{"formula": "HfSnO4", "sg": "Cmmm", "case": "+2.4% biaxial strain in the (001) plane", "xc": "CHGNet 0.3.0+D3(BJ) (machine-learned potential)", "V/N [A^3/atom]": 13}
{"formula": "HfZrSnO6", "sg": "P3m1", "case": "under an applied pressure of 15 GPa", "xc": "DFT-PBE", "V/N [A^3/atom]": 11}
{"formula": "thenardite (Na2SO4)", "sg": "Fddd", "experiment": "volume = 12.67 Å³/atom (diffraction)", "xc": "MACE-MPA-0+D3(BJ) (machine-learned potential)", "V/N [A^3/atom]": 13}
{"formula": "ordered Sc0.5Al0.5N", "sg": "P3m1", "xc": "DFT-r2SCAN", "V/N [A^3/atom]": 12}